DFT results

| crystal | symmetry | system | method | remark | result | experiment |
|---|---|---|---|---|---|---|
| cubic Laves phase YbIr2 | - | Sc dopant on an Yb site, 1 out of 8 | DFT (r2SCAN) | - | lattice constant a 7.464 Å; mean distance from the doped site to its 16 nearest neighbours 3.081 Å; change in volume per atom -0.258 % | - |
| AuGa5Te8 | P-42m | Bi dopant on a Te site (next to 1 Au and 2 Ga), Bi doping level: 3.12% | DFT (r2SCAN) | - | lattice constant a 5.950 Å; lattice constant c 12.33 Å; mean distance from the doped site to its 3 nearest neighbours 2.746 Å; change in volume per atom 0.139 % | - |
| Sc2HfCu | - | thin (110)-oriented layer, with a thickness of about 9 Å, orientation given in the ordered crystal's own axes | DFT-PBEsol | - | lattice constant a 4.436 Å; lattice constant b 7.859 Å; mean distance to the nearest neighbour 2.708 Å; height between the outermost atoms 6.635 Å | - |
| Ca2IrB | R3m | Ga dopant on a B site, 1 out of 13 | DFT (r2SCAN) | - | lattice constant a 3.708 Å; lattice constant c 23.26 Å; mean distance from the doped site to its 3 nearest neighbours 2.514 Å; change in volume per atom 2.114 % | - |
| ZrZnGa2 | P4/mmm | - | DFT-PBEsol | - | lattice constant a 4.045 Å; lattice constant c 3.964 Å; density 7.580 g/cm³; mean distance to the nearest neighbour 2.832 Å; mean distance from Zr to its 12 nearest neighbours 2.841 Å | - |
| LiNbO3-type ZnTiO3 | - | - | DFT (r2SCAN) | - | lattice constant a 5.093 Å; lattice constant c 13.75 Å | a = 5.095, c = 13.718 Å (LiNbO3 type) |
| TiCuAl4 | I4/mmm | Ge dopant on an Al site, Ge doping level: 6.25% | DFT (r2SCAN) | - | lattice constant a 6.328 Å; lattice constant c 5.494 Å; mean distance from the doped site to its 6 nearest neighbours 2.663 Å; change in volume per atom -0.716 % | - |
| TiTaAl4 | I-4m2 | Ga dopant on an Al site (next to 8 Al and 4 Ti), 1 out of 16 | DFT (r2SCAN) | - | lattice constant a 3.946 Å; lattice constant c 24.31 Å; mean distance from the doped site to its 12 nearest neighbours 2.796 Å; change in volume per atom -0.112 % | - |
| CaZnIn | Pnma | - | DFT (r2SCAN) | - | lattice constant a 7.449 Å; lattice constant b 4.674 Å; lattice constant c 8.145 Å | - |
| LaCoH6 | R-3m | Ba dopant on a La site, 1 out of 4 | DFT-PBEsol | - | lattice constant a 4.591 Å; lattice constant c 11.06 Å; mean distance from the doped site to its 12 nearest neighbours 2.587 Å; change in volume per atom 4.748 % | - |
| Li2YScSe4 | P2/m | - | DFT (r2SCAN) | - | lattice constant a 6.839 Å; lattice constant b 3.964 Å; lattice constant c 6.865 Å | - |
| Sc2Te | C2/m | - | DFT-PBEsol | - | lattice constant a 15.00 Å; lattice constant b 3.893 Å; lattice constant c 10.46 Å; density 4.738 g/cm³; mean distance to the nearest neighbour 2.924 Å; β of the conventional cell 93.03 ° | - |
| WTe2 | P-6m2 | - | r2SCAN+rVV10 | - | lattice constant a 3.543 Å; lattice constant c 28.90 Å; density 9.281 g/cm³; mean distance to the nearest neighbour 2.723 Å; mean spacing of the layers 7.226 Å | WTe2 (orthorhombic, Pmn21): density 9.44 g/cm³ |
| CaHBr2 | P-1 | - | hybrid DFT (HSE06) | - | lattice constant a 4.288 Å; lattice constant b 7.430 Å | - |
| SrRhCoSi2 | I-4m2 | - | DFT (r2SCAN) | - | lattice constant a 4.022 Å; lattice constant c 10.67 Å | - |
| Ti2PtNiCu2Al2 | P-4m2 | - | DFT-PBEsol | - | lattice constant a 4.201 Å; lattice constant c 6.092 Å | - |
| fluorite-type PtSn2 | Fm-3m | Cu dopant on a Pt site, Cu doping level: 12.5% | DFT (r2SCAN) | - | lattice constant a 6.476 Å; mean distance from the doped site to its 8 nearest neighbours 2.778 Å; change in volume per atom -0.364 % | - |
| KZnSb | P-6m2 | Li dopant on a Zn site, 1 out of 8 | DFT (r2SCAN) | - | lattice constant a 4.513 Å; lattice constant c 5.388 Å; mean distance from the doped site to its 3 nearest neighbours 2.612 Å; change in volume per atom 0.493 % | - |
| Si7C5Ge2 | Imm2 | Sb dopant on a Ge site, 1 out of 4 | DFT (r2SCAN) | - | lattice constant a 3.117 Å; lattice constant b 25.47 Å; lattice constant c 4.705 Å; mean distance from the doped site to its 4 nearest neighbours 2.654 Å; change in volume per atom 5.508 % | - |
| A15 Nb3Ir | - | Si dopant on an Ir site, Si doping level: 12.5% | DFT (r2SCAN) | - | lattice constant a 5.140 Å; mean distance from the doped site to its 12 nearest neighbours 2.836 Å; change in volume per atom -0.434 % | - |
| InAl5Sb6 | Cm | Te dopant on a Sb site (site 6 of 6), 1 out of 18 | DFT (r2SCAN) | - | lattice constant a 16.29 Å; mean distance from the doped site to its 4 nearest neighbours 2.787 Å; change in volume per atom 0.405 % | - |
| RuPtAgAl | F-43m | - | DFT (r2SCAN) | - | lattice constant a 6.190 Å | - |
| ReO3-type WO3 | - | Cd dopant on a W site, 1 out of 8 | DFT (r2SCAN) | - | lattice constant a 3.847 Å; mean distance from the doped site to its 6 nearest neighbours 2.041 Å; change in volume per atom 3.113 % | - |
| Hf8CN7 | P2/m | - | DFT (r2SCAN) | - | lattice constant a 5.463 Å; lattice constant b 3.157 Å; lattice constant c 10.88 Å | - |
| Sn3Ge2Si7 | Cm | - | DFT (r2SCAN) | - | lattice constant a 13.42 Å; lattice constant b 4.047 Å; lattice constant c 11.57 Å | - |
| L12 TaIr3 | Pm-3m | - | DFT (r2SCAN) | - | lattice constant a 3.898 Å; density 21.24 g/cm³; mean distance to the nearest neighbour 2.756 Å; shortest distance between two atoms 2.756 Å | a = 3.886 Å (diffraction), density 20.6 g/cm³ (approximate) |
| HfTi3O8 | Cm | Sb substituting for Ti (site 2 of 3), 1 in 9 | DFT (r2SCAN) | - | lattice constant a 10.61 Å; lattice constant b 3.863 Å; lattice constant c 7.693 Å; mean distance from the doped site to its 6 nearest neighbours 2.005 Å; change in volume per atom 1.518 % | - |
| NiCo2O4 | I41/amd | - | DFT (r2SCAN) | - | lattice constant a 5.666 Å; lattice constant c 8.013 Å | - |
| Ge4Si3 | Imm2 | - | DFT (r2SCAN) | - | lattice constant a 3.939 Å; lattice constant b 3.939 Å; lattice constant c 38.88 Å | - |
| Ca2Zn3InGa4 | C222 | Zr dopant on a Ca site, 1 out of 6 | DFT (r2SCAN) | - | lattice constant a 5.874 Å; lattice constant b 5.871 Å; lattice constant c 11.19 Å; mean distance from the doped site to its 16 nearest neighbours 3.299 Å; change in volume per atom -2.442 % | - |
| LaCu2Sb2Se2O4 | Fmmm | Ag dopant on a Cu site, 1 out of 6 | r2SCAN+rVV10 | doubtful: the cells may differ in a second way, such as a distortion that only some of them made, so their differences needn't come from the stated change | lattice constant a 5.531 Å; lattice constant b 5.680 Å; lattice constant c 24.32 Å; mean distance from the doped site to its 8 nearest neighbours 2.734 Å; change in volume per atom 4.617 % | - |
| Ba2BiTaO6 | R-3 | Na dopant on a Ba site, 1 out of 6 | DFT (r2SCAN) | - | lattice constant a 6.024 Å; lattice constant c 14.66 Å; mean distance from the doped site to its 3 nearest neighbours 2.511 Å; change in volume per atom -2.881 % | - |